Calculated properties

Compound  Symmetry  System  measured  Method  Remark  Result
Ir1 Si4 V2 Zr1  Pm, no. 6  -  -  DFT-PBEsol  -  mean radius of the first coordination shell around the vanadium site 2.805 angstrom
SiGe7  Pmm2  -  -  PET-MAD-S 1.6 (machine-learned potential)  -  E_f 0.00 eV atom⁻¹
KMnP  P4/nmm  -3% biaxial strain in the (001) plane  -  DFT-PBE  not the ground state  magnetic moment per atom 0.53 Bohr magnetons per atom
Mn  Fmmm, no. 69  -  -  DFT-PBEsol  -  magnetic moment per atom 0.00 Bohr magnetons per atom
BN  P-6m2  -  BN (hexagonal (layered), P63/mmc): smallest direct gap 6.42 eV (film, 300 K, photocurrent excitation spectroscopy)  GW (G0W0@PBEsol)  -  calculated direct gap E_g,dir 6.180 eV
CuNi  R-3m  on the lattice of PdNi  -  rVV10  doubtful  DOS near E_F (about ±0.2 eV) 1.044 states/eV per atom; spin polarization P close to the Fermi level -31.13 %
Ir1 Ni1 Si1  F4̄3m, no. 216  -  -  PET-OMat-S (machine-learned potential)  -  E_f 0.03 eV atom⁻¹
Ba1 O6 Pb1 Sn2  I4mm, no. 107  with the lattice vectors of BaPbTi₂O₆  -  rev-vdW-DF2+U  -  calculated direct gap E_g,dir 2.325 eV